Q: What does PBEsol give for monoclinic ordered Ba0.5Sr0.5TiO3 (Cm)?
A: The a-axis lattice constant is 7.929 Å, the unit-cell edge length b is 7.845 Å, the c is 3.932 Å, the crystal density is 5.658 g cm⁻³, the mean nearest-neighbor separation is 2.062 Å and the lattice parameter β (conventional cell) is 90.12 deg.

Q: What does PBE give for a two-dimensional (2D) nanosheet of ordered InSe0.5Te0.5?
A: The a-axis lattice constant is 4.219 Å, the mean nearest-neighbor separation is 2.771 Å, the thickness excluding van der Waals radii is 5.472 Å and the mean interatomic distance between tellurium and its 3 nearest neighbouring atoms is 2.840 Å.

Q: What does r2SCAN give for HfTiSi4 (Pm)?
A: The a-axis lattice constant is 3.591 Å, the unit-cell edge length b is 3.599 Å, the c is 7.289 Å, the crystal density is 6.161 g cm⁻³, the mean nearest-neighbor separation is 2.521 Å and the mean interatomic distance between hafnium and its 10 nearest neighbouring atoms is 2.776 Å.

Task: estimate the PBE result for Nb incorporated on the Sc sublattice in orthorhombic ScTa2V (Pmm2) (1 in 8).
Answer: a-axis lattice constant 3.332 Å, unit-cell edge length b 4.757 Å, c 4.575 Å, mean distance between the dopant and its 14 nearest neighbours 2.996 Å and ΔV/V (per-atom volumes) -0.532 %

Q: What does PBEsol give for Ag2TaNbO6 (R-3)?
A: The a-axis lattice constant is 5.469 Å, the c is 13.82 Å, the crystal density is 8.145 g cm⁻³, the mean nearest-neighbor separation is 2.063 Å and the shortest interatomic distance is 1.990 Å.

Task: estimate the PBEsol result for Cd incorporated on the Ag sublattice in trigonal CoAgAl (P3m1) (1 in 9).
Answer: a-axis lattice constant 2.773 Å, c 6.316 Å, mean distance between the dopant and its 12 nearest neighbours 2.851 Å and ΔV/V (per-atom volumes) 1.337 %

Task: estimate the rev-vdW-DF2 result for MoSeTe (P-3m1).
Answer: a-axis lattice constant 3.419 Å and c 13.56 Å

Task: estimate the PBE result for Sn incorporated on the Co sublattice in HT-LiCoO2 (under +2% of biaxial strain in the (0001) plane, 1 in 13).
Answer: a-axis lattice constant 2.905 Å, c 14.08 Å, mean distance between the dopant and its 6 nearest neighbours 2.076 Å and ΔV/V (per-atom volumes) 1.600 %

Q: What does PBEsol give for orthorhombic HfMoSi (Pnma)?
A: The a-axis lattice constant is 6.909 Å, the unit-cell edge length b is 3.461 Å, the c is 8.140 Å, the crystal density is 10.32 g cm⁻³, the mean nearest-neighbor separation is 2.569 Å and the shortest interatomic distance is 2.497 Å.

Q: What does r2SCAN give for C incorporated on the N sublattice (next to 5 Hf and 1 Ti) in tetragonal ordered Hf0.5Ti0.5N (P4/nmm) (12.5% C)?
A: The a-axis lattice constant is 3.127 Å, the c is 8.807 Å, the mean distance between the dopant and its 6 nearest neighbours is 2.230 Å and the ΔV/V (per-atom volumes) is 0.893 %.

Q: What does PBEsol give for trigonal ordered In0.75Ga0.25P0.5As0.5 (P3m1)?
A: The a-axis lattice constant is 4.147 Å and the c is 13.66 Å.

Task: estimate the PBE result for triclinic ordered In0.5Ga0.5As0.75Sb0.25 (P1).
Answer: a-axis lattice constant 4.289 Å, unit-cell edge length b 7.422 Å and c 7.491 Å

Task: estimate the PBE result for CaAl2PbSi (P3m1).
Answer: a-axis lattice constant 4.341 Å, c 7.482 Å, crystal density 4.478 g cm⁻³, mean nearest-neighbor separation 2.698 Å and shortest interatomic distance 2.536 Å

Task: estimate the r2SCAN result for C substituting for N (site 3 of 5) in TaNb4N5 (Amm2) (20% C).
Answer: a-axis lattice constant 2.871 Å, unit-cell edge length b 2.973 Å, c 25.70 Å, mean distance between the dopant and its 6 nearest neighbours 2.237 Å and ΔV/V (per-atom volumes) 1.073 %

Q: What does PBE give for CdHgZn4Te6 (P3m1)?
A: The a-axis lattice constant is 4.462 Å and the c is 22.15 Å.

Q: What does r2SCAN give for P substituting for S in O3-type NaCrS2 (R-3m) (1 in 14)?
A: The a-axis lattice constant is 3.595 Å, the c is 19.22 Å, the mean distance between the dopant and its 3 nearest neighbours is 2.358 Å and the ΔV/V (per-atom volumes) is 0.383 %.

Task: estimate the PBE result for Ge incorporated on the As sublattice (site 4 of 4) in monoclinic ordered Ga0.2Al0.8As0.8Sb0.2 (Cm) (1 in 12).
Answer: a-axis lattice constant 7.138 Å, unit-cell edge length b 4.128 Å, c 17.09 Å, mean distance between the dopant and its 4 nearest neighbours 2.470 Å and ΔV/V (per-atom volumes) 0.086 %

Task: estimate the PBEsol result for tetragonal LaMnSi (P4/nmm).
Answer: a-axis lattice constant 3.986 Å, c 7.430 Å, crystal density 6.243 g cm⁻³, mean nearest-neighbor separation 2.597 Å and mean interatomic distance between manganese and its 4 nearest neighbouring atoms 2.381 Å
Measurements on it find a = 4.181 Å.

Q: What does PBEsol give for Ge7Si3 (Cm)?
A: The a-axis lattice constant is 6.866 Å, the unit-cell edge length b is 3.964 Å and the c is 16.34 Å.

Task: estimate the PBEsol result for Cl incorporated on the O sublattice in rhombohedral ordered Mg0.5Zn0.5O (R-3m) (under +2.4% of biaxial strain in the (0001) plane ({111} on the underlying cubic axes), 1 in 14).
Answer: a-axis lattice constant 3.079 Å, c 14.96 Å, mean distance between the dopant and its 6 nearest neighbours 2.420 Å and ΔV/V (per-atom volumes) 3.887 %

Task: estimate the PBE+D3(BJ) result for Cl substituting for S (next to 3 Mo) in W3MoS2Se6 (P3m1) (1 in 6).
Answer: a-axis lattice constant 3.247 Å, c 25.21 Å, mean distance between the dopant and its 3 nearest neighbours 2.500 Å and ΔV/V (per-atom volumes) 0.026 %

Task: estimate the PBE result for monoclinic ordered Ge0.25Si0.75 (C2/m).
Answer: a-axis lattice constant 13.00 Å, unit-cell edge length b 3.917 Å, c 6.788 Å, crystal density 3.062 g cm⁻³, mean nearest-neighbor separation 2.386 Å and lattice parameter β (conventional cell) 100.0 deg

Q: What does r2SCAN give for rhombohedral NaYSe2 (R-3m)?
A: The a-axis lattice constant is 4.131 Å, the c is 20.78 Å, the crystal density is 4.377 g cm⁻³, the mean nearest-neighbor separation is 2.911 Å and the mean interatomic distance between selenium and its 6 nearest neighbouring atoms is 2.949 Å.
As measured, it has a = 4.118, c = 20.82 Å (α-NaFeO2 type, hexagonal axes).

Task: estimate the r²SCAN+D3(BJ) result for N incorporated on the O sublattice (site 2 of 4) in orthorhombic CdSn5O6 (Pmm2) (16.7% N).
Answer: a-axis lattice constant 3.581 Å, unit-cell edge length b 12.18 Å, c 4.745 Å, mean distance between the dopant and its 4 nearest neighbours 2.181 Å and ΔV/V (per-atom volumes) 0.966 %

Task: estimate the PBE result for B substituting for C in LiC6 (Cmmm) (1 in 24).
Answer: a-axis lattice constant 4.348 Å, unit-cell edge length b 7.536 Å, c 3.764 Å, mean distance between the dopant and its 3 nearest neighbours 1.504 Å and ΔV/V (per-atom volumes) 1.512 %

Q: What does r2SCAN give for Si incorporated on the B sublattice (next to 2 N) in monoclinic B4N3P (Cm) (1 in 16)?
A: The a-axis lattice constant is 9.220 Å, the unit-cell edge length b is 2.759 Å, the c is 4.838 Å, the mean distance between the dopant and its 2 nearest neighbours is 1.722 Å and the ΔV/V (per-atom volumes) is 3.710 %.

Task: estimate the r2SCAN result for C incorporated on the N sublattice (next to 3 Sc and 3 Y) in monoclinic YScN2 (C2/m) (16.7% C).
Answer: a-axis lattice constant 17.49 Å, unit-cell edge length b 3.340 Å, c 5.839 Å, mean distance between the dopant and its 6 nearest neighbours 2.407 Å and ΔV/V (per-atom volumes) 2.116 %

Q: What does PBE+D3(BJ) give for trigonal TaMoS2Se2 (P3m1)?
A: The a-axis lattice constant is 3.290 Å and the c is 12.35 Å.

Q: What does PBE give for ScInGaAlO6 (R3)?
A: The a-axis lattice constant is 5.217 Å, the c is 13.75 Å, the crystal density is 5.420 g cm⁻³, the mean nearest-neighbor separation is 1.965 Å, the mean interatomic distance between indium and its 6 nearest neighbouring atoms is 2.210 Å and the mean interatomic distance between scandium and its 6 nearest neighbouring atoms is 2.135 Å.

Task: estimate the rev-vdW-DF2 result for Sb substituting for Te (next to 3 Mo) in NbMoTe4 (P-6m2) (under +2.4% of biaxial strain in the (0001) plane, 25% Sb).
Answer: a-axis lattice constant 3.690 Å, c 13.55 Å, mean distance between the dopant and its 3 nearest neighbours 2.761 Å and ΔV/V (per-atom volumes) -1.003 %

Q: What does PBEsol give for F incorporated on the O sublattice (next to 4 Mg and 2 Zn) in monoclinic ordered Mg0.8Zn0.2O (C2/m) (10% F)?
A: The a-axis lattice constant is 10.09 Å, the unit-cell edge length b is 3.012 Å, the c is 7.472 Å, the mean distance between the dopant and its 6 nearest neighbours is 2.251 Å and the ΔV/V (per-atom volumes) is 4.128 %.

Q: What does PBEsol give for rhombohedral ordered Na0.5Li0.5Ta0.5Nb0.5O3 (R3)?
A: The a-axis lattice constant is 5.335 Å, the c is 13.77 Å, the crystal density is 5.869 g cm⁻³, the mean nearest-neighbor separation is 1.975 Å, the mean interatomic distance between tantalum and its 6 nearest neighbouring atoms is 1.993 Å and the mean interatomic distance between niobium and its 6 nearest neighbouring atoms is 1.990 Å.